{"compound": "zirconium tin oxide (ZrSnO4)", "space_group": "P2/c, monoclinic", "system": "start: r²SCAN", "method": "G0W0 from r2SCAN", "minimum direct gap from r²SCAN-based G₀W₀ [eV]": 5.88, "offset of the smallest direct gap above the band gap in G0W0 starting from r2SCAN [eV]": 0.11}
{"compound": "Bi2Te2Se", "space_group": "R-3m, rhombohedral", "system": "start: r²SCAN", "method": "G0W0 from r2SCAN", "minimum direct gap from r²SCAN-based G₀W₀ [eV]": 0.44, "offset of the smallest direct gap above the band gap in G0W0 starting from r2SCAN [eV]": 0.00, "expt.": "band gap 0.29 eV (maximum of Bi2Te3-Bi2Se3 alloy series, near this composition)"}
{"compound": "half-Heusler TiPtSn", "space_group": "F-43m", "system": "start: r²SCAN", "method": "G0W0 from r2SCAN", "minimum direct gap from r²SCAN-based G₀W₀ [eV]": 1.73, "offset of the smallest direct gap above the band gap in G0W0 starting from r2SCAN [eV]": 0.73}
{"compound": "ThZnAsN", "space_group": "P4/nmm, tetragonal", "system": "start: r²SCAN", "method": "G0W0 from r2SCAN", "minimum direct gap from r²SCAN-based G₀W₀ [eV]": 1.20, "offset of the smallest direct gap above the band gap in G0W0 starting from r2SCAN [eV]": 0.00}
{"compound": "lithium zinc tin sulfide (Li2ZnSnS4)", "space_group": "Pc, monoclinic", "system": "start: r²SCAN", "method": "G0W0 from r2SCAN", "minimum direct gap from r²SCAN-based G₀W₀ [eV]": 3.99, "offset of the smallest direct gap above the band gap in G0W0 starting from r2SCAN [eV]": 0.00, "expt.": "band gap 2.87 eV (powder, diffuse reflectance)"}
{"compound": "Ca4Mg3H14", "space_group": "P-62m", "system": "start: r²SCAN", "method": "G0W0 from r2SCAN", "minimum direct gap from r²SCAN-based G₀W₀ [eV]": 5.59, "offset of the smallest direct gap above the band gap in G0W0 starting from r2SCAN [eV]": 0.03}
{"compound": "Ba2Pd(AsO4)2", "space_group": "C2/m, monoclinic", "system": "start: r²SCAN", "method": "G0W0 from r2SCAN", "minimum direct gap from r²SCAN-based G₀W₀ [eV]": 4.36, "offset of the smallest direct gap above the band gap in G0W0 starting from r2SCAN [eV]": 0.00}
{"compound": "Ca3Ga3N5", "space_group": "P-1", "system": "start: r²SCAN", "method": "G0W0 from r2SCAN", "minimum direct gap from r²SCAN-based G₀W₀ [eV]": 3.12, "offset of the smallest direct gap above the band gap in G0W0 starting from r2SCAN [eV]": 0.00}
{"compound": "CaNb2O4", "space_group": "Pbcm", "system": "start: r²SCAN", "method": "G0W0 from r2SCAN", "minimum direct gap from r²SCAN-based G₀W₀ [eV]": 2.38, "offset of the smallest direct gap above the band gap in G0W0 starting from r2SCAN [eV]": 0.28}
{"compound": "lead lanthanum bromide (PbLa2Br2)", "space_group": "P-3m1, trigonal", "system": "start: r²SCAN", "method": "G0W0 from r2SCAN", "minimum direct gap from r²SCAN-based G₀W₀ [eV]": 0.85, "offset of the smallest direct gap above the band gap in G0W0 starting from r2SCAN [eV]": 0.37}
{"compound": "B1 baria", "system": "start: r²SCAN", "method": "G0W0 from r2SCAN", "minimum direct gap from r²SCAN-based G₀W₀ [eV]": 3.85, "offset of the smallest direct gap above the band gap in G0W0 starting from r2SCAN [eV]": 0.00, "expt.": "smallest direct gap 3.98 eV (NaCl type, single crystal, 2 K, direct gap at X point)"}
{"compound": "perovskite CaZrS3", "space_group": "Pnma", "system": "start: r²SCAN", "method": "G0W0 from r2SCAN", "minimum direct gap from r²SCAN-based G₀W₀ [eV]": 2.28, "offset of the smallest direct gap above the band gap in G0W0 starting from r2SCAN [eV]": 0.00}
{"compound": "B1 calcium polonide", "system": "start: r²SCAN", "method": "G0W0 from r2SCAN", "minimum direct gap from r²SCAN-based G₀W₀ [eV]": 3.14, "offset of the smallest direct gap above the band gap in G0W0 starting from r2SCAN [eV]": 0.28}
{"compound": "In3AsTe6", "space_group": "P-1, triclinic", "system": "start: r²SCAN", "method": "G0W0 from r2SCAN", "minimum direct gap from r²SCAN-based G₀W₀ [eV]": 1.03, "offset of the smallest direct gap above the band gap in G0W0 starting from r2SCAN [eV]": 0.20}
{"compound": "SrW2O6", "space_group": "C2/m", "system": "start: r²SCAN", "method": "G0W0 from r2SCAN", "minimum direct gap from r²SCAN-based G₀W₀ [eV]": 3.15, "offset of the smallest direct gap above the band gap in G0W0 starting from r2SCAN [eV]": 0.09}
{"compound": "InGeSe", "space_group": "R-3m, rhombohedral", "system": "start: r²SCAN", "method": "G0W0 from r2SCAN", "minimum direct gap from r²SCAN-based G₀W₀ [eV]": 0.79, "offset of the smallest direct gap above the band gap in G0W0 starting from r2SCAN [eV]": 0.00}